First-principles data

spinel CdIn2O4 in #227
functional: GGA-PBE
volume per atom: 14.7 Å^3/atom
experiment: volume 13.75 Å³/atom (diffraction)

Hf2S2SeTe in #156
functional: r2SCAN+rVV10
remark: doubtful: it includes the strain energy of another functional's geometry
ΔE_f: -1.56 eV atom⁻¹